DFT results

Tc4CoIr3 (Amm2); DFT-r2SCAN; formation energy -0.2 eV/atom
RaAgAuGeS4 (No. 5); DD-r²SCANH with spin-orbit coupling; DD-r2SCANH minimum direct gap minus fundamental gap 0.10 eV
AgHgAl (P-3m1), (10-11) surface; DFT-r2SCAN; surface energy γ 0.5 J/m^2
Ta7V7MoPoO40 (Cm), compare: mixture; BEEF-vdW against the same mixture relaxed again; BEEF-vdW decomposition energy ΔE_d (compound minus competing-phase mixture) 24 meV atom⁻¹
GaThO (No. 166); DFT-PBEsol; density 9.01 g/cm^3; E_compound − E_competing phases 299 meV atom⁻¹; DOS at the Fermi level 0.48 per eV per atom
GeWO4 (No. 65); r²SCAN+U; shear elastic modulus 110 GPa; Young's modulus of elasticity 291 GPa
Zr6C5N (C2/m); DFT-r2SCAN; density 6.66 g/cm^3; E_compound − E_competing phases -2 meV atom⁻¹; cohesive energy 7.61 eV/atom; DOS at the Fermi level 0.15 per eV per atom
Al3PSe3 (No. 25); r²SCAN+rVV10; volume 23 A^3/atom
rock-salt ZnO (Fm-3m), (100) surface; DFT-r2SCAN; surface energy γ 0.8 J/m^2
W3Al (No. 225); DFT-r2SCAN; volume 16 A^3/atom
CsPrF4 (No. 166); r²SCAN+rVV10 (remark: 4f moments left out); magnetization M 0.0 Bohr magnetons per atom
Ba2NiIrO6 (I4/mmm), neutral O vacancy, O-rich; r²SCAN+U; defect formation enthalpy ΔH_f 2.1 eV
LiPt2Ga (No. 123); DFT-r2SCAN; magnetization M 0.0 Bohr magnetons per atom
Y4Ga2O9 (No. 14); DFT-HSE06; formation energy -3.1 eV/atom
skutterudite Ge3Ir2S3, carriers: holes; HSE06 with spin-orbit coupling where it matters, at 300 K; HSE06 hole DOS mass 0.23 m_0
PbSnTe2 (No. 83); r²SCAN+rVV10; area-weighted mean surface energy from the Wulff construction 0.24 J/m^2; Wulff shape flatness 1; elongation of the Wulff shape 1.95; Wulff shape sphericity Ψ 0.83; energy of formation of a 5 nm nanocrystal -0.181 eV/atom
CuAl2VN4 (No. 121), (102)-oriented surface; DFT-r2SCAN; surface energy γ 2.3 J/m^2
Sr8O7 (Fm-3m); DFT-r2SCAN; shear elastic modulus 51 GPa; Young's modulus of elasticity 125 GPa
CsSnF3 (Pm-3m); DFT-r2SCAN; density 4.83 g/cm^3; cohesive energy 3.89 eV/atom
MgZnSi2O6 (No. 146), (0001)-oriented surface; DFT-r2SCAN; surface energy γ 1.0 J/m^2
CuMn14S14At (No. 82); r²SCAN+U; volume 23 A^3/atom
Cs2FeO4 (No. 62); r²SCAN+U; formation energy -1.4 eV/atom
K2Ba3Hf2O5ClF5 (No. 129), (001)-oriented surface; band alignment (HSE06, as a correction to r²SCAN+rVV10); HSE06 limiting barrier height for carriers from CdTe 0.83 eV; HSE06 hole injection barrier from CdTe at the lowest-energy surface 2.31 eV; conduction-band discontinuity with respect to CdTe (HSE06 hybrid functional, lowest-energy surface) 0.83 eV
Ca15OsO16 (No. 123); G0W0@r²SCAN, before the exciton; computed G0W0 band gap without excitonic effects 3.52 eV
ZnVO3F (Pca21); DFT-HSE06; computed band gap 3.6 eV
KBa4Ca(BO3)3Te (No. 140); DFT-r2SCAN; density 4.59 g/cm^3; E_compound − E_competing phases 60 meV atom⁻¹; cohesive energy 5.85 eV/atom
Mg4B6O13 (No. 217); HSEsol; computed min. direct gap 6.91 eV; density 2.99 g/cm^3; E_compound − E_competing phases -10 meV atom⁻¹
CaGeO3 perovskite (No. 62), (012)-oriented surface; DFT-r2SCAN; ionization potential (IP) 6.8 eV
LaBiW2O9 (C2/c); DFT-r2SCAN; volume 17 A^3/atom
AlHfTaN4 (No. 91), (001)-oriented surface; DFT-r2SCAN; surface energy γ 1.6 J/m^2
In11Se16 (No. 156), spin polarization neglected; r²SCAN+rVV10; density 5.50 g/cm^3; cohesive energy 3.30 eV/atom; DOS at the Fermi level 0.14 per eV per atom
VO (No. 59); r²SCAN+U; volume 10 A^3/atom; vs experiment: VO (Fm-3m): volume = 8.74 Å³/atom (diffraction)